PBE0+D4 predicts that w-BN in P63mc (+2% uniaxial strain along [0001]) has a calculated band gap of 7.26 eV. When unstrained BN (phase not stated) is measured, the band gap is 6.0 eV (indirect).
GW (G0W0 from LDA) gives MgTe (magnesium telluride) in F-43m, cubic a calculated band gap of 3.38 eV. As measured, it has a band gap of 3.6 eV.
GLLB-SC gives WMoTe4 in P-3m1 (+0.8% biaxial strain in the (0001) plane) a calculated band gap of 1.10 eV.
HSE06@PBE predicts that CdHgCa2S4 in P3m1 has a calculated band gap of 1.71 eV.